DFT results

At the hybrid DFT (HSE06) level, Fe2InSi [P4/mmm, no. 123] (no spin) shows a calculated bandgap of 0.00 eV.
According to WC, SrNbNO2 [P4/mmm, no. 123] has a calculated bandgap of 0.00 eV. When SrNbNO2 (perovskite, I4/mcm) is measured, the band gap is 1.8 eV (powder, UV-vis diffuse reflectance spectroscopy).
At the HSE12s level, Zr4HfSiN2 [P-6m2, no. 187] (+1.2% biaxial strain in the (0001) plane) shows a calculated bandgap of 0.00 eV.
According to DFT (PBEsol), MoSi7C8 [P3m1, no. 156] has a calculated bandgap of 0.00 eV.